First-principles data

Crystal & Space group & Case & experiment & Method & Remark & Calculated bandgap [eV] \\
\hline
tetragonal Ca$_{2}$ZnN$_{2}$ & I4/mmm & - & band gap 1.6 eV (crystalline Ca2ZnN2, powder) & HSE06 & - & 1.6 \\
wurtzite cadmium(II) telluride & - & (10-10) surface plane, 8.1 Å film & CdTe (P63mc): band gap 1.47 eV (film, UV-Vis absorption) & HSE06 & - & 2.1 \\
GeBiSbTe4 & R3m, No. 160 & 2D sheet, 1 layer thick & bulk GeBiSbTe4 (trigonal, R-3m): band gap 0.2 eV & vdW-DF-cx & - & 0.5 \\
NaNO2 & Imm2 & (100) surface, 8.9 Å film & bulk NaNO2 (Imm2): optical gap 3.14 eV (293 K) & HSE06@PBE & - & 4.2 \\
orthorhombic SnSi$_{2}$Ge$_{3}$ & Imm2 & (010) surface plane, 12.1 Å film, hydrogen-capped & - & GLLB-SC & - & 1.0 \\
orthorhombic aluminium tantalate & Pbcn & (010) surface plane, 16.9 Å film & - & HSE06@PBE & - & 5.3 \\
alpha-tin(II) selenide & - & two-dimensional structure, 3 layers & SnSe (alpha phase, Pnma): band gap 1.4 eV (few layers, film, 6 layers, 4.2 K, scanning tunneling spectroscopy) & LDA & - & 0.8 \\
rocksalt tin monoarsenide & - & (001) surface plane, 8.6 Å film & - & PBEsol & - & 0.0 \\
monoclinic LiScTe$_{4}$ & P2$_{1}$/c & (001) surface plane, 13.9 Å film & - & PBE & - & 0.5 \\
SrCaSn2O6 & I-42m & - & - & SCAN & - & 2.7 \\
vacancy-ordered double perovskite Rb2SnCl6 & Fm-3m & - & optical gap 4.42 eV (powder, diffuse reflectance) & GW (G₀W₀@PBE) & - & 5.0 \\
monoclinic LiCoF$_{4}$ & P2$_{1}$/c & (010) surface plane, 4.8 Å film & - & HSE06 & not the ground state & 4.1 \\